## Ga7NP3As3 in R3m
optB86b-vdW results
remark: doubtful: it includes the strain energy of another functional's geometry
E_form: -0.26 eV atom⁻¹

## NaCeSe2 in R-3m
PBEsol results
magnetic moment: 0.25 Bohr magnetons per atom

## K2CdGeS4 in I-4
HSE06 results
atomic volume: 27.6 Å³ per atom

## LiCaZnF6 in P312
PET-MAD-S 1.6 (machine-learned potential) results
lowest zone-centre optic mode frequency (negative when imaginary): 145.2 cm-1

## Ga4N3As in P3m1
PBEsol results
atomic volume: 13.7 Å³ per atom

## MgLa2GeO6 in C2/m
PBEsol results
remark: doubtful
hole effective mass (harmonic mean over directions): 1.528 m_0

## MgLa4Ga in P4/mmm
HSE06 results
computed band-gap energy: 0.00 eV

## V2Mn3Si in R-3m
SevenNet-l3i5 (machine-learned potential) results
elastic constant C44: 65.84 GPa
Poisson's ratio from the Hill-averaged bulk and shear moduli: 0.318
longitudinal wave velocity of the polycrystalline aggregate: 6.470 km s⁻¹
polycrystalline shear wave velocity: 3.340 km s⁻¹
θD from elastic constants: 483.9 K

## CaTlO6Br in P312, on the lattice of CaTlO6I
PBEsol results
lowest zone-centre optic mode frequency (negative when imaginary): 55.47 cm-1

## TiRe2Mo in Fm-3m
BEEF-vdW results
E_form: -0.29 eV atom⁻¹

## SrCa3TeS3 in Amm2
PBEsol results
remark: doubtful
electron effective mass m*: 0.37 m_0

## SnSi2Ge3 in P3m1
HSE06 results
remark: doubtful: it includes the strain energy of another functional's geometry
E_form: 0.09 eV atom⁻¹

## LiGaS2 in I-42d
r²SCAN results
atomic volume: 20.0 Å³ per atom
experimental value: LiGaS2 (Pna21): volume 20.01 Å³/atom (diffraction)

## LiZrPtGa in F-43m
PET-MAD-S 1.6 (machine-learned potential) results
longitudinal wave velocity of the polycrystalline aggregate: 4.452 km s⁻¹
polycrystalline shear wave velocity: 2.130 km s⁻¹
θD from elastic constants: 284.4 K

## Ti2NbGa in Fm-3m
PET-OMat-S (machine-learned potential) results
bulk modulus B0: 127 GPa

## magnesium orthostannate (Mg2SnO4) in P-3m1
r²SCAN results
E_form: -2.28 eV atom⁻¹